As measured, AlN (hexagonal, P63mc) has a band gap of 6.28 eV (0 K).
Q: What does PBE0@PBE give for aluminium nitride in Fm-3m, cubic?
A: The calculated band gap is 6.7 eV.

As measured, GaAlO3 (alloy, R-3c) has a band gap of 6.45 eV (film, XPS energy-loss onset).
Q: What does HSE06@PBE give for GaAlO3 in R3c?
A: The calculated band gap is 5.8 eV.

Task: estimate the r²SCAN+D3(BJ) result for In2SeS in P3m1.
Answer: calculated band gap 0.9 eV

Task: estimate the AM05 result for the In3Ag2 (0001) surface in P-3m1, trigonal (slab thickness = 11.7 Å).
Answer: calculated band gap 0.0 eV

As measured, bulk NiS (hexagonal NiAs-type, low-temperature phase, P63/mmc) has a band gap of 0.15 eV (single crystal, optical reflectivity).
Q: What does DFT-PBEsol give for the nickel monosulfide (101) surface in P4_2/mmc, tetragonal (slab thickness = 8.5 Å) (remark: doubtful: the gap is so narrow that the bands may be crossed or inverted)?
A: The calculated band gap is 0.1 eV.

Task: estimate the HSEsol result for ScInO3 in R32, rhombohedral.
Answer: calculated band gap 4.4 eV

Q: What does HSE06@PBE give for the (11-20) surface of NaBiF4 in R-3m (4.0 Å film)?
A: The calculated band gap is 6.0 eV.

Q: What does RPBE give for Al3Ag in Pm-3m?
A: The calculated band gap is 0.0 eV.